Computed values

With r2SCAN, we obtain for the neutral O vacancy (VO) in Cu1 Fe3 O12 Sr4 (Im-3m, no. 229) (oxygen chemical potential at its upper limit) an E_form of 0.17 eV.
With r2SCAN+rVV10, we obtain for In9 Mg1 (P2/m, no. 10) (remark: with most of the surface rearranged) a Wulff-averaged surface energy of 0.58 J m-2, a proportion of the equilibrium particle surface occupied by the dominant facet type of 20 %, a Wulff shape flatness of 1.09, an elongation of the equilibrium crystal habit of 1.17, an equilibrium crystal shape (ECS) sphericity Ψ of 0.93 and an energy of formation of a 5 nm nanocrystal of 0.085 eV/atom.
Calculations on the (010) facet of Ag1 Cd3 Gd1 Hg7 Se8 Te4 (P1, no. 1) with r2SCAN+rVV10 yield a surface energy per unit area of 0.27 J m-2.
With r2SCAN+rVV10, we obtain for Cs5 O8 Sc4 (Cmmm, no. 65) an average volume per atom of 25.9 Å³ per atom.
Calculations on Er2 Se4 Sr1 (Pnma, no. 62) with HSE06 (remark: 4f levels left out) yield a calculated minimum direct energy gap of 2.16 eV and a bandgap calculated with spin–orbit coupling (SOC) of 2.08 eV.
With r2SCAN, we obtain for Co2 Os1 Sc12 Si2 Sn1 (Immm, no. 71) a shear modulus of elasticity of 49 GPa and a Young's modulus of 123 GPa.
With HSE06, we obtain for K4 Mg1 S3 (C2/m, no. 12) a calculated minimum direct energy gap of 3.27 eV.
Calculations on Al1 Mg2 Te4 Tl1 (I-42m, no. 121) with HSE06 yield a calculated minimum direct energy gap of 2.30 eV and a bandgap calculated with spin–orbit coupling (SOC) of 1.58 eV.
With r2SCAN, we obtain for the (110) facet of Er2 Ga3 Pt9 (Cmcm, no. 63) (remark: on (110), C next to Pt, O to Er and Pt) an activation barrier E_a for dissociative adsorption of CO₂(g) calculated with the r2SCAN functional of 0.08 eV, an E_a(CO₂* dissociation, r2SCAN) of 0.92 eV, a DFT-r2SCAN transition-state energy for bond cleavage in CO₂ of 0.08 eV and a r²SCAN co-adsorption energy of adjacent CO₂ fragments of -0.16 eV.
Calculations on Ba2 Ca1 Sn1 Te4 (Cm, no. 8) with HSE06 yield a calculated energy band gap of 1.43 eV.
Experiment gives TlS (I4/mcm) a density of 7.62 g/cm³ (tetragonal). Calculations on TlSe-type TlS with r2SCAN+rVV10 yield a density of 7.61 g cm⁻³, an energy above the convex hull of competing phases of -1 meV/atom and a cohesive energy (E_coh) of 3.04 eV/atom.
With r2SCAN+rVV10, we obtain for Ga2 In1 Os1 (P-42₁m, no. 113) a calculated minimum direct energy gap of 0.77 eV.
With r2SCAN, we obtain for B2 Si2 Ti3 (P-3m1, no. 164) a density of 4.24 g cm⁻³, a cohesive energy (E_coh) of 5.88 eV/atom and a total DOS at the Fermi energy of 0.332 per eV per atom.
Experimentally, SbAs (R-3m) has a volume of 25.35 Å³/atom (diffraction). Calculations on SbAs (R3m) with r2SCAN+D4 yield an average volume per atom of 25.9 Å³ per atom.
Calculations on the (001) facet of Al1 B1 Mg1 O5 Zn1 (Pbam, no. 55) with r2SCAN yield a surface energy per unit area of 1.17 J m-2.
Calculations on the (100) facet of B1 Co2 Zn2 (C2/m, no. 12) with LDA yield a surface energy per unit area of 1.05 J m-2.
Calculations on Cl2 F2 Ge1 H12 S12 Zn7 (P1, no. 1) with r2SCAN yield an E_f of -0.68 eV/atom.
With HSE06, we obtain for Ga2 Nd1 O6 Sm1 (P2₁/m, no. 11) (remark: 4f levels left out) a calculated energy band gap of 5.64 eV.
Calculations on Mg1 Mn1 O3 (C2/m, no. 12) with HSE06 yield a net spin moment of 0.00 μ_B/atom.
With r2SCAN, we obtain for ordered Mg₀.₂Zn₀.₈S (P3m1, no. 156) an average volume per atom of 19.6 Å³ per atom.
Calculations on the (0001) facet of Pt1 Ru1 (R-3m, no. 166) (sites: 2) with RPA, on RPBE's structures yield a RPA adsorption energy of H of -0.09 eV, a ΔE_ads of CO at the RPA level of -0.76 eV and a RPA adsorption energy of H relative to that of CO of 0.68 eV.
With r2SCAN+U, we obtain for Mg24CrV5O30 (P-1) (remark: the magnetic order is undecided) a net spin moment of 0.02 μ_B/atom.
With r2SCAN, we obtain for Cu1 Pd5 Sn2 (Pbam, no. 55) (slab: large) a H adsorption energy (r2SCAN) of -0.52 eV, a S adsorption energy (r2SCAN) of -0.82 eV and an E_ads(H) − E_ads(S) (r2SCAN) of 0.30 eV.
Calculations on the (031) facet of Co2 Fe1 N3 (Imm2, no. 44) with r2SCAN yield a surface energy per unit area of 1.44 J m-2.